Formula  Symmetry  System  Method  Remark  Result  experiment
cubic ThRhAs  P-43m, No. 215  -  SevenNet-l3i5 (machine-learned potential)  -  ΔHf -0.56 eV/atom  -
antifluorite K2IrBr6  -  -  PET-OMat-S (machine-learned potential)  -  ΔHf -1.08 eV/atom  -
MnTaMoIr  P4/nmm  -  DFT-PBEsol  -  net spin moment 0.73 μB/atom  -
tetragonal Na2InScSe4  I-4, No. 82  -  DFT-PBEsol  -  mean atomic volume 29.6 A^3/atom  -
hexagonal SrHOCl  P63mc, No. 186  biaxial ε∥ = +1.5%, (11-20) plane  mBJ  -  electron effective mass 0.51 m0  -
monoclinic CuHgF5  C2/m, No. 12  -  SevenNet-0 (machine-learned potential)  without LO-TO splitting  highest-frequency Γ mode without LO–TO splitting 456 cm^-1  -
trigonal Sr2CN2F2  P-3m1, No. 164  -  PET-MAD-S 1.6 (machine-learned potential)  -  bulk elastic modulus 69 GPa  -
orthorhombic Hf2VC2N  Imm2, No. 44  in the unit cell of Hf2NbC2N  AM05  -  electronic density of states near the Fermi level (within about 0.2 eV) 0.444 states/eV per atom  -
rhombohedral Co2Pt3Ni2  R3m, No. 160  -  MACE-MPA-0 (machine-learned potential)  -  lowest optical phonon frequency at Γ (imaginary shown as negative) 38.45 cm^-1  -
D019 Fe3Ga  P63/mmc  -3% biaxial strain in the (0001) plane, other dimensions held  DFT-PBEsol  -  electronic density of states near the Fermi level (within about 0.2 eV) 0.931 states/eV per atom; spin polarisation in the vicinity of the Fermi level 23.10 %; maximum atom-resolved spin moment 1.931 μB; strain energy per atom 30.98 meV per atom; mean in-plane stress (negative in compression) -13.90 GPa  unstrained Fe3Ga (Fm-3m): ordered moment = 2.5 μB (for Fe)
PbSnO3  R-3  -  evGW0@r2SCAN  -  theoretical bandgap 4.48 eV  PbSnO3 (Fd-3m): band gap = 2.8 eV (powder, UV-vis diffuse reflectance)
trigonal NbW3S3Se5  P3m1, No. 156  -  MACE-MPA-0 (machine-learned potential)  doubtful: it includes the strain energy of another functional's geometry  ΔHf -0.69 eV/atom  -
As4Te3S3  Cm  +2.4% biaxial strain in the (001) plane  DD-r2SCANH  -  theoretical bandgap 0.94 eV  -
La2TbAg  I4/mmm  -  HSE03  -  net spin moment 1.71 μB/atom  -
ZrTiSi  P-62m  -  DFT-r2SCAN  -  mean atomic volume 17.6 A^3/atom  -
NaCaLuF6  P3  -  DFT-r2SCAN  -  ΔHf -4.08 eV/atom  -
cubic Na2O  Fd-3m, No. 227  biaxial ε∥ = -2%, (111) plane  r2SCAN0  -  mean atomic volume 39.8 A^3/atom  unstrained Na2O (Fm-3m): volume = 14.25 Å³/atom (diffraction)
orthorhombic Mn3PtPdNi7  Pmmm, No. 47  -  LDA+SOC  -  electronic density of states near the Fermi level (within about 0.4 eV) 1.214 states/eV per atom; maximum atom-resolved spin moment 3.075 μB; max. abs. orbital moment on a single atom 0.031 μB  -
tetragonal K2NaLaF6  I4/m, No. 87  (001) plane strained biaxially by +1.5%, remaining dimensions unchanged  DFT-HSE06  -  electron effective mass 0.57 m0  -
sellaite (MgF2)  -  -  QSGW  -  theoretical bandgap 13.78 eV  band gap = 12.2 eV
orthorhombic TiNb2Mo9  Immm, No. 71  -  DFT-PBEsol  -  theoretical bandgap 0.00 eV  -
monoclinic Ag2ZnGa2S5  Cm, No. 8  -  DFT-PBEsol  -  mean atomic volume 20.8 A^3/atom  -
monoclinic C10H4F3NO2S  P21/c, No. 14  8 GPa  rVV10  without LO-TO splitting  highest-frequency Γ mode without LO–TO splitting 3299 cm^-1  -
cubic Sr6SnO8  Fm-3m, No. 225  -  SevenNet-0 (machine-learned potential)  -  lowest optical phonon frequency at Γ (imaginary shown as negative) 76.12 cm^-1  -
trigonal Fe7Co2  P-3m1, No. 164  biaxial ε∥ = +1%, (0001) plane  DFT-PBEsol  -  net spin moment 2.30 μB/atom  -
tetragonal Ba2Fe2OSe2Cl2  I4/mmm, No. 139  -  CHGNet 0.3.0 (machine-learned potential)  -  mean atomic volume 22.9 A^3/atom  -
rhombohedral Fe6Si  R-3m, No. 166  FM ordering  RPA@PBEsol  doubtful: it includes the strain energy of another functional's geometry  ΔHf -0.14 eV/atom  -
orthorhombic HfTi2VO8  C222, No. 21  biaxial ε∥ = +1.6%, (100) plane  SCAN  -  theoretical bandgap 0.49 eV  -
NaCl-type SnTe  -  under uniaxial strain of -2.4% in the [001] direction, other dimensions fixed  OFR2  -  theoretical bandgap 0.00 eV  unstrained SnTe (rock-salt, Fm-3m): band gap = 0.3 eV (0 K, direct)
monoclinic K2LiCuPbO4  Cm, No. 8  -  MACE-MPA-0 (machine-learned potential)  -  ΔHf -1.25 eV/atom  -
tetragonal CaPt2ZnSn  P4/nmm, No. 129  -  r2SCAN+D3(BJ)  -  mean atomic volume 19.8 A^3/atom  -
Fe2Pt7  P-31m  -  PBEsol+SOC  -  electronic density of states near the Fermi level (within about 0.2 eV) 0.960 states/eV per atom; maximum atom-resolved spin moment 3.050 μB; max. abs. orbital moment on a single atom 0.098 μB  -